DFT results

HfMo$_{2}$S$_{8}$W (space group No. 187) by GFN1-xTB (tight binding) (remark: doubtful: it relaxed to a cell whose proportions differ from the given one's by over 8%) → elastic constant C33 79.56 GPa, elastic constant C44 7.94 GPa, Poisson's ratio (Hill average) 0.311
C$_{3}$Si$_{2}$Sn (space group No. 119), (001)-plane biaxial strain: -2.4% by SCAN (remark: doubtful) → hole mass (harmonic mean over directions) 0.436 m_e
rutile-type O$_{2}$Zr, (100)-plane biaxial strain: +1.2% by AM05 → calculated smallest direct gap 3.490 eV [experiment: unstrained O2Zr (monoclinic, P21/c): smallest direct gap = 5.3 eV (electron energy loss spectroscopy)]
Ge$_{10}$SiSn (space group No. 6) by DFT (PBE) → density of states within about 0.4 eV of the Fermi level 0.052 states/eV per atom